niobium indium carbide MAX phase by r²SCAN -> cell parameter a 3.182 Å, unit-cell parameter c 14.45 Å; vs measured: a = 3.172, c = 14.37 Å (powder)